Calculated properties

crystal, symmetry, case, experiment, theory, remark, result
monoclinic Li2Se2AsPS2, No. 6, -, -, HSE06, doubtful: it includes the strain energy of another functional's geometry, energy of formation -0.6 eV per atom
tetragonal CrCo2Ge, No. 123, -, -, PBEsol+SOC, -, "density of states within about 0.2 eV of the Fermi level 0.504 states/eV per atom; largest spin moment on one atom 2.065 μB; largest orbital moment on one atom, in size 0.020 μB"
Hf2CrMn, Fm-3m, -2% uniaxial strain along [111], -, PBEsol, -, volume 16 Å³ per atom
monoclinic AuGe4BiSb4, No. 3, at 3 gigapascals, -, PBEsol, -, lattice constant a 6.287 Å; lattice constant b 6.265 Å; lattice constant c 6.312 Å; density 8.507 g/cm³; mean distance to the nearest neighbour 2.721 Å
C4H4O2, P21, at 2 GPa, -, LDA, doubtful, hole mass (harmonic mean over directions) 2.573 m_e
rhombohedral tantalum diselenide, No. 166, "uniaxial [1-100] strain of +2.4%, laterally clamped", -, vdW-DF2, -, "density of states within about 0.2 eV of the Fermi level 0.763 states/eV per atom; mean Fermi velocity 3.622 10⁵ m/s; energy relative to the unstrained cell 4.307 meV/atom; uniaxial stress, positive in tension 2.142 GPa"
A15 V3Ge, -, uniaxial strain ∥ [110]: +3%, -, optB86b-vdW, -, density of states within about 0.2 eV of the Fermi level 1.474 states/eV per atom
monoclinic C8H6Se2, No. 14, at 1.5 gigapascals, -, PET-OMat-S+D3(BJ) (machine-learned potential), without LO-TO splitting, top optical phonon 3180 cm⁻¹
tetragonal HgCoC4N4Se4, No. 82, +1.6% equibiaxial strain in (001), -, r²SCAN, doubtful: it relaxed to a cell whose proportions differ from the given one's by over 8%, "hole mass (harmonic mean over directions) 2.509 m_e; largest spin moment on one atom 2.484 μB; energy relative to the unstrained cell 0.616 meV/atom; mean in-plane stress, positive in tension 0.278 GPa"
cubic uranium arsenide, No. 221, -, UAs (Fm-3m): volume = 23.96 Å³/atom (diffraction), LDA, -, volume 20 Å³ per atom
Nb3Mo13, Amm2, "-2.4% biaxial strain in the (001) plane, other dimensions held", -, HSE06, -, "density of states within about 0.4 eV of the Fermi level 0.415 states/eV per atom; energy relative to the unstrained cell 37.27 meV/atom; mean in-plane stress, positive in tension -16.77 GPa"
triclinic C20Cl14N4, No. 2, at 3 gigapascals, -, HSE06+D3(BJ), -, calculated band gap 2.0 eV